PBEsol predicts that Fe2PI (No. 166) has a total magnetic moment per atom of 0.48 Bohr magnetons per atom.
r2SCAN predicts that Zn3InScO6 (R3m) has a calculated band gap Eg of 1.84 eV.
PBEsol predicts that Ta6GeSi (No. 200) (+1% biaxial strain in the (001) plane) has an average volume per atom of 16.8 Å³/atom.
PBEsol predicts that Co3Pd (No. 12) has a total magnetic moment per atom of 1.36 Bohr magnetons per atom.
PBE gives Co2ZrSi6 (No. 164) (-1% biaxial strain in the (11-20) plane) an average volume per atom of 14.6 Å³/atom.
PBE predicts that a 2D sheet of TaSe2 (+1.5% uniaxial strain along a shortest lattice vector, other dimensions held) has an electronic density of states near the Fermi level (within about 0.2 eV) of 0.813 states/eV per atom, a strain energy Es of 2.319 meV atom⁻¹ and a uniaxial membrane stress (negative in compression) of 1.403 N/m.
PBE+D3(BJ) predicts that rock salt ZnO (+4.5% biaxial strain in the (001) plane) has a strain energy Es of 22.75 meV atom⁻¹ and a mean in-plane stress σ∥ (positive = tensile) of 7.276 GPa.
PBE gives Ta2Mo2S5Se3 (Pm) (-0.5% biaxial strain in the (001) plane) (remark: doubtful) an electronic density of states near the Fermi level (within about 0.4 eV) of 0.460 states/eV per atom.
PBEsol gives tetragonal GeO2 (+1.6% uniaxial strain along [100]) an average volume per atom of 9.5 Å³/atom. As measured, unstrained GeO2 (P42/mnm) has a volume of 9.20 Å³/atom (diffraction).
LDA predicts that tetragonal PbTiO3 (P4mm) (at 4 GPa) has an average volume per atom of 11.7 Å³/atom. Experiment gives PbTiO3 (P4mm) at ambient pressure a volume of 12.62 Å³/atom (298 K, diffraction).
PBEsol gives TiSiO4 (No. 216) (at 3 GPa) (remark: doubtful) a hole conductivity effective mass (directional harmonic mean) of 1.614 m0.
MS2 predicts that Cs2AlGaS4 (No. 5) (-1.2% biaxial strain in the (001) plane) has a calculated minimum vertical band gap of 3.817 eV.
WC gives WMoS2Se2 (P3m1) (at 2 GPa) an electron band mass of 0.49 m0.
MACE-MPA-0+D3(BJ) (machine-learned potential) gives rutile HfO2 (at 3 GPa) an average volume per atom of 12.4 Å³/atom. Measurements on HfO2 (P21/c) at ambient pressure find a volume of 11.53 Å³/atom (diffraction).
GFN1-xTB (tight binding) predicts that Bi2Te3 (R-3m) (-1.6% biaxial strain in the (0001) plane) has a wavenumber of the lowest-lying optical phonon at the Brillouin zone centre (negative if imaginary) of 45.22 cm⁻¹.
HSE06 predicts that KLaZrTiO6 (No. 10) (at 1.5 GPa) has a calculated band gap Eg of 3.60 eV.
HSE06 gives SnSi5C6 (No. 8) (-1.2% biaxial strain in the (001) plane) a calculated minimum vertical band gap of 3.553 eV.
PBE predicts that VRh3Co3As4 (No. 187) has a total magnetic moment per atom of 0.45 Bohr magnetons per atom.
rVV10 predicts that NbMoTe4 (No. 11) has an average volume per atom of 27.1 Å³/atom.
PET-OMAD-S (machine-learned potential) predicts that In2GaAl4As7 (No. 44) has an average volume per atom of 24.3 Å³/atom.
r2SCAN gives HfZrCrN3 (P3m1) (+1.5% uniaxial strain along [1-100]) a total magnetic moment per atom of 0.00 Bohr magnetons per atom.
PBE predicts that TaVNb2O10 (No. 1) (-3% biaxial strain in the (010) plane) has a lattice parameter a of 5.344 angstrom, a cell length b of 5.658 angstrom, a unit cell dimension c of 6.447 angstrom, a D_calc of 5.115 g/cm^3, a mean NN distance of 1.812 angstrom and a shortest bond length from Nb to its first coordination sphere of 1.779 angstrom.
PBEsol predicts that AgCu2Sn (No. 216) (at 16 GPa) has an electronic density of states near the Fermi level (within about 0.2 eV) of 0.196 states/eV per atom and a ⟨vF⟩ of 13.26 10⁵ m/s.
PBEsol gives Ti2TaNbCo8 (No. 160) (+4.5% uniaxial strain along [11-20], other dimensions held) (remark: doubtful) a strain energy Es of 28.62 meV atom⁻¹.